DFT results

compound; symmetry; functional; result; experiment
SnHgK2Se4; I-42m, No. 121; r2SCAN+rVV10; "crystal density 5.28 g/cm^3; formation energy with respect to competing phases -27 meV atom⁻¹; atomization energy per atom 2.99 eV atom⁻¹"; SnHgK2Se4 (tetragonal): density = 5.237 g/cm³ (calculated from X-ray cell)
SrCsBrCl2; Cmcm, No. 63; r2SCAN+rVV10; volume 34 Å3/atom; -
CrLi2F4; C2/m, No. 12; DFT-r2SCAN; volume 11 Å3/atom; -
LiAlGe; F-43m; DFT-HSE06; computed smallest direct gap 2.15 eV; -
Fe2PbNaO6; Pc, No. 7; DFT-r2SCAN; magnetic moment per atom 0.7 Bohr magnetons per atom; -
Rb3ScCl6; Fm-3m; r2SCAN+rVV10; volume 33 Å3/atom; volume = 30.52 Å³/atom (293 K, diffraction)
WLiCsO4; F-43m, No. 216; DFT-HSE06; computed smallest direct gap 5.96 eV; -
NaAlS2; C2/c; r2SCAN+rVV10; heat of formation -1.4 eV atom⁻¹; -